PBEsol predicts that MnNi3Be4 [I4/mmm] has an average volume per atom of 8.8 Å^3/atom.
r2SCAN gives MnBeSi [Imm2] (ISPIN = 1) a calculated bandgap energy of 0.00 eV.
r2SCAN gives YPdSi [Pmmn] a density of 6.60 g/cm^3, an energy relative to competing phases of -42 meV per atom, a crystal binding energy relative to isolated atoms of 5.35 eV/atom and a total DOS at the Fermi energy of 0.29 per eV per atom.
HSE06 gives vacancy-ordered double perovskite Cs2HfBr6 a calculated minimum direct band gap of 4.40 eV and a calculated band gap including spin-orbit coupling of 4.24 eV.
r2SCAN gives TlTe [I4/mcm] a density of 8.02 g/cm^3, an energy relative to competing phases of 12 meV per atom and a crystal binding energy relative to isolated atoms of 2.45 eV/atom. When TlTe (tetragonal, I4/mcm) is measured, the density is 8.42 g/cm³.
r²SCAN+U predicts that FeReO4 [I41md] has an E_f of -1.72 eV/atom.
r²SCAN+rVV10 predicts that 4H-PbI2 [P63mc] has an average volume per atom of 42.4 Å^3/atom. Experiment gives it a volume of 41.84 Å³/atom (diffraction).
r2SCAN predicts that LiCo3S8 [R-3] has an E_f of -0.53 eV/atom.
PBE gives K3AuO2 [P42/mnm] a density of 4.08 g/cm^3, an energy relative to competing phases of 7 meV per atom and a crystal binding energy relative to isolated atoms of 3.03 eV/atom.
r2SCAN gives KFe3GeO7 [P3] an energy relative to competing phases of -1 meV per atom.
r²SCAN+rVV10 gives Pt4Se3Cl2 [P-3m1] an average volume per atom of 20.0 Å^3/atom.
r2SCAN predicts that hexagonal InGaO3 has a shear modulus μ of 83 GPa and an E of 218 GPa.
PBE predicts that GdAuSc2O4 [P4/mmm] has an E_f of -2.79 eV/atom.
PBE predicts that LuTiO3Cl [C2/m] has an E_f of -3.05 eV/atom.
HSE06 gives CsAlI4 [P21/c] a calculated minimum direct band gap of 4.81 eV and a density of 3.40 g/cm^3.
r²SCAN+rVV10 gives CsKPt [P63/mmc] a shear modulus μ of 4 GPa and an E of 11 GPa.